DFT results

| crystal | symmetry | case | functional | remark | result | measured |
|---|---|---|---|---|---|---|
| PdNi | Pm3̄m | - | optB88-vdW | - | magnetic moment 0.00 μB/atom | - |
| Sc₃AlO₆ | R3 | - | SevenNet-l3i5 (machine-learned potential) | - | bulk modulus 178 GPa | - |
| α-Ga₂O₃ | - | +2% [0001] uniaxial strain, lateral dimensions fixed | AM05 | - | electron effective mass 0.22 m_e | Ga2O3 (alpha (corundum, rhombohedral), R-3c): electron mass = 0.316 m_e (film, along c, infrared ellipsometry) |
| ordered Si₀.₅Ge₀.₅ | Ama2 | - | r²SCAN | - | volume 21.3 Å³/atom | - |
| KCo₄In₂ | I4/mcm | - | GGA-PBE | - | magnetic moment 0.74 μB/atom | - |
| SnSe | - | two-dimensional structure, under an in-plane biaxial strain of +2.25% | LDA | - | lowest optical phonon at the zone centre (negative if imaginary) 47.99 cm⁻¹ | - |
| CaMnBiBr | Pmm2 | - | GGA-PBE | not the ground state; doubtful | density of states within about 0.2 eV of the Fermi level 0.287 states/eV per atom; spin polarisation near the Fermi level -55.58 % | - |
| NaNCO | R3m | +2.4% uniaxial strain along [0001] | GGA-PBE | - | lowest optical phonon at the zone centre (negative if imaginary) 106.9 cm⁻¹; mean electronic relative permittivity 2.135; long-wavelength refractive index (mean over directions) 1.461; birefringence (extraordinary less ordinary index) 0.253 | unstrained NaNCO (F5_1 type, R3m): refractive index = 1.389 (at 589 nm, in the basal plane) |
| NbWMo₂S₈ | P6̄m2 | - | PBE+D3(BJ) | - | formation energy -1.04 eV/atom | - |
| NiAl₃ | R3̄m | +1.5% [0001] uniaxial strain, lateral dimensions fixed | EAM (force field) | doubtful: it relaxed to a cell whose proportions differ from the given one's by over 8% | energy relative to the unstrained cell 1.760 meV/atom; uniaxial stress, positive in tension 2.530 GPa | - |
| wurtzite CdS | P6₃mc | -1.6% equibiaxial strain in (0001) | GGA-PBE | - | volume 25.6 Å³/atom | unstrained CdS (P63mc): volume = 25.12 Å³/atom (diffraction) |
| SrTiO₃ | Pm3̄m | at the lattice parameters of SrHfO₃ | HSE06 | - | calculated band gap 2.84 eV | unstrained SrTiO3 (Pm-3m): band gap = 3.2 eV (298 K) |
| ordered CdSe₀.₂₅Te₀.₇₅ | Cc | - | LAK | doubtful: it includes the strain energy of another functional's geometry | energy relative to the Cm order with 42% unlike pairs -1.337 meV/atom | - |
| MgFe2B2 | I4/mmm | on the lattice of LuFe2B2 | LDA (VWN) | - | calculated band gap 0.00 eV | - |
| ZrVSe₂Te₂ | - | two-dimensional structure | PW91 | doubtful | work function 4.80 eV | - |
| HfSiO4 | P-6m2 | - | r²SCAN | - | lattice constant a 5.809 Å; lattice constant c 9.411 Å; density 3.267 g/cm³; mean distance to the nearest neighbour 1.694 Å; shortest distance from O to its first shell of neighbours 1.607 Å; longest distance from O to its first shell of neighbours 1.936 Å | HfSiO4 (phase not stated): density = 6.97 g/cm³ |